crystal, space group, system, theory, remark, result, measured
Li3H3As2, Pm, -, DD-r2SCANH, -, calculated minimum direct energy gap 3.277 eV, -
Y2Pd2CdHgGe4, C222, -, LAK, doubtful: it includes the strain energy of another functional's geometry, ΔH_f -0.35 eV/atom, -
Cu3Si2, R-3m, -, optB88-vdW, -, mean density of states in a window of roughly ±0.2 eV centred on E_F 0.269 states/eV per atom, -
In3GaSbAs3, Amm2, -, r²SCAN, -, lattice parameter a 4.328 Å; lattice parameter b 8.634 Å; c 12.23 Å; ρ 5.526 g/cc; ⟨d_NN⟩ 2.576 Å, -
CsZnInF6, P312, -, r²SCAN, -, static dielectric constant 5.4, -
Y4N2Br5Cl, Cm, -, r2SCAN+D3(BJ)-ATM, -, hole effective mass m_h* harmonically averaged over directions 2.720 m_0; Y2NCl3–Y2NBr3 mixing energy (C2/m endmembers as reference) -4.047 meV per atom, -
cooperite (PtS), -, +0.75% [001]/[100] shear strain, HSE06, -, calculated electronic band gap 1.64 eV, "unstrained PtS (tetragonal, B17, P42/mmc): optical gap = 0.8 eV (polycrystal)"
Pt3Ag, P4/mmm, -, r²SCAN, -, mean density of states in a window of roughly ±0.2 eV centred on E_F 1.338 states/eV per atom; avg. Fermi velocity v_F 3.161 10⁵ m/s; intraband plasma frequency ω_p (isotropic average) 6.368 eV; basal-plane Drude plasma energy ħω_p 7.075 eV; free-carrier plasma energy in the c direction 4.642 eV; orientationally averaged ρλ figure of merit 6.432 10⁻¹⁶ Ω m², -
MgIn2Te4, P-42m, -, GGA-PBEsol, -, hole effective mass m_h* harmonically averaged over directions 0.279 m_0; Hill-averaged shear modulus G_H 13.44 GPa; Hill Young's modulus E_H 34.57 GPa; stiffness matrix element C11 40.83 GPa; stiffness matrix element C12 26.09 GPa, -
MgF2, Pa-3, -, rSCAN, -, calculated minimum direct energy gap 8.065 eV, MgF2 (P42/mnm): band gap = 12.4 eV (reflectance)
SrH2PbO2BrCl, Cm, -, rMS-RPBEl, doubtful, electron effective mass 0.97 m_0, -
LaInAlGe2, P3m1, -, HSE06, -, bulk modulus B_0 67 GPa, -
TiRuCN, I-4m2, -, HSE06, -, calculated electronic band gap 0.00 eV, -
AlBiSe3, C2/m, -, N12, doubtful: it includes the strain energy of another functional's geometry, ΔH_f -0.39 eV/atom, -
InGaTe, P3m1, -, HSE06, -, ΔH_f -0.18 eV/atom, -
Cs2GaCl5, I4mm, -, r2SCAN+D4, without LO-TO splitting, highest phonon wavenumber at q = 0 (without LO–TO splitting) 346 cm⁻¹, -
Mn2F3I, Cm, -, r2SCAN+rVV10, not the ground state, ΔH_f -2.21 eV/atom, -
ZnAt2, P-3m1, -, BEEF-vdW, -, electron effective mass 0.14 m_0, -
Sn3Si2Ge, Imm2, -1.5% biaxial strain in the (001) plane, GGA-PBEsol, -, lowest ω_opt(Γ) (< 0 if imaginary) 55.20 cm⁻¹, -
Ag2ScSn, P4/mmm, -, SOGGA, -, calculated electronic band gap 0.00 eV, -
NbRhPtPd, I-4m2, -, HSE06, -, ΔH_f -0.69 eV/atom, -
Al2Zr2Zn, I4/mmm, -, PET-MAD-S 1.6 (machine-learned potential), -, bulk modulus B_0 103 GPa, -
BaTiAs2, P63/mmc, "biaxial ε_∥ = +2.4%, (0001) plane", GGA-PBEsol, -, mean density of states in a window of roughly ±0.2 eV centred on E_F 0.312 states/eV per atom; mean in-plane stress σ_∥ (positive = tensile) 1.914 GPa, -
SrPdIrGe2, I-4m2, -, r²SCAN, -, mean density of states in a window of roughly ±0.2 eV centred on E_F 0.543 states/eV per atom; intraband plasma frequency ω_p (isotropic average) 4.251 eV; basal-plane Drude plasma energy ħω_p 4.499 eV; free-carrier plasma energy in the c direction 3.706 eV; orientationally averaged ρλ figure of merit 14.06 10⁻¹⁶ Ω m²; in-plane ρλ product 11.68 10⁻¹⁶ Ω m², -